First-principles data

argutite (germania)
functional: PBEsol
a-axis lattice constant: 4.426 Å
c lattice constant: 2.887 Å
density: 6.144 g/cm³
average nearest-neighbour interatomic distance: 1.885 Å
shortest Ge nearest-neighbour distance: 1.885 Å
d_max from Ge to its first coordination shell: 1.917 Å
experiment: a = 4.396 Å (298 K, X-ray powder diffraction), density = 6.239 g/cm³ (α, tetragonal, 293 K)

SrZn2Ge2 (space group I4/mmm)
functional: r2SCAN
a-axis lattice constant: 4.386 Å
c lattice constant: 10.54 Å
density: 5.960 g/cm³
average nearest-neighbour interatomic distance: 2.719 Å
shortest Zn nearest-neighbour distance: 2.583 Å
d_max from Zn to its first coordination shell: 2.583 Å
experiment: a = 4.37, c = 10.61 Å